Computed values

formula; symmetry; system; measured; method; remark; E_f [eV/atom]
InGaP2; P3m1; -; -; PBEsol; doubtful: it includes the strain energy of another functional's geometry; -0.26
Nb6BC3; Amm2; -; -; r2SCAN; -; -0.37
In2NTe; R-3m; -; -; PBE; -; 0.32
HfSTe; P-3m1; -; -; PBE+D3(BJ); -; -1.09
TiSnSe4; P2/m; -; -; PBE; doubtful: it includes the strain energy of another functional's geometry; -0.66
MoReS3Se; Pm; -; -; MACE-MPA-0 (machine-learned potential); doubtful: it includes the strain energy of another functional's geometry; -0.58
Pb3Si4C5Ge2; Cm; -; -; MACE-MPA-0 (machine-learned potential); -; 0.42
rhombohedral KNbO3; -; initial symmetry R3c; KNbO3 (orthorhombic perovskite, Amm2): formation enthalpy -1336 kJ/mol (powder, 298 K, oxide melt solution calorimetry with thermochemical cycle); vdW-DF-C09; doubtful: it includes the strain energy of another functional's geometry; -2.85
WMoGe2Si2; P4mm; -; -; PBE; -; -0.19
Mn3Co6Ga2Si; P-3m1; -; -; PBEsol; -; -0.34
In2Hf2O7; C2/m; -; -; PBE; -; -2.53
Pb2BiTaO6; P4/mmm; -; -; r2SCAN; -; -1.66
SnGe5C2; P3m1; -; -; vdW-DF; -; 0.57
Mg3WS6; Fm-3m; -; -; revPBE; doubtful: it includes the strain energy of another functional's geometry; -0.25
TiCoAl; P3m1; -; -; PET-OMat-S (machine-learned potential); -; -0.13
Zr2Al3C4; P63/mmc; -; -; PBEsol; -; -0.52
TiSiO4; Cmmm; -; -; PBEsol; -; -2.86
PbSnSe3; R3m; -; -; TPSS; doubtful: it includes the strain energy of another functional's geometry; -0.38
MgInAlO4; R3m; -; -; PBE+D3(BJ); doubtful: it includes the strain energy of another functional's geometry; -2.44
Ti4CoIr3Sb4; P-43m; -; -; PBEsol; -; -0.78
Ge5SnN8; R-3m; -; -; PBEsol; -; -0.04
Bi2O2S; R-3m; -; -; SevenNet-0 (machine-learned potential); doubtful: it includes the strain energy of another functional's geometry; -0.80
MgHg3S2Te2; P3m1; -; -; PBE; -; -0.40
Al2GaP3; Imm2; -; -; PET-MAD-S 1.6 (machine-learned potential); -; -0.66
SrPbRu2O6; Pmma; 67% unlike-species pairs, Pmma ordering; -; PBEsol; doubtful: it includes the strain energy of another functional's geometry; -1.63
KBaH3; Pm-3m; -; -; PBEsol; -; -0.11
CoNi; Imma; -; -; MACE-MPA-0 (machine-learned potential); -; 0.01
Pb2ZrTiO6; Amm2; -; -; MACE-MPA-0+D3(BJ) (machine-learned potential); -; -2.57
Ru2N; P42/mnm; -; -; PET-OMat-S (machine-learned potential); -; 0.42
GaAl2N3; Cm; Cm order with 39% unlike pairs; -; r2SCAN; -; -1.30
WMoS2Se2; Cm; -; -; PBE+D3(BJ); -; -0.79
TiTaCo6; P4/mmm; -; -; PBEsol; doubtful: it includes the strain energy of another functional's geometry; -0.26